Computed values

c-BP by PET-OMAD-S (machine-learned potential) → average volume per atom 11.5 A^3/atom; vs experimental value: volume = 11.77 Å³/atom (diffraction)
CoTiO3 (space group R-3) by rigid-ion Morse (force field) → average volume per atom 10.6 A^3/atom; vs experimental value: volume = 10.27 Å³/atom (diffraction)
ordered Ge0.5Sn0.5O2 (space group Cmmm) by MACE-MPA-0+D3(BJ) (machine-learned potential) → average volume per atom 10.9 A^3/atom
θ-Al2O3 by CHGNet 0.3.0 (machine-learned potential) → average volume per atom 9.7 A^3/atom; vs experimental value: volume = 9.37 Å³/atom (diffraction)
ordered Ta0.5Nb0.5WAs4 (space group Cm) by LDA → average volume per atom 17.1 A^3/atom
Pd3PtAs8 (space group R-3) by r2SCAN → average volume per atom 18.2 A^3/atom
Ba2Sr2MoRuO8 (space group Amm2) by LDA → average volume per atom 14.0 A^3/atom
TaN (space group P63/mmc) by PET-OMat-S (machine-learned potential) → average volume per atom 10.9 A^3/atom; vs experimental value: volume = 9.89 Å³/atom (diffraction)
wurtzite GaSb (space group P63mc) by SevenNet-l3i5 (machine-learned potential) → average volume per atom 29.8 A^3/atom
CdSnHg2Te2S2 (space group P4/mmm) by PBE → average volume per atom 26.7 A^3/atom
K2AgAs (space group Cmcm) by PBE → average volume per atom 30.9 A^3/atom; vs experimental value: K2AgAs (C2221): volume = 29.86 Å³/atom (diffraction)
ordered In0.25Ga0.5Al0.25P (space group C2) by SevenNet-l3i5 (machine-learned potential) → average volume per atom 22.1 A^3/atom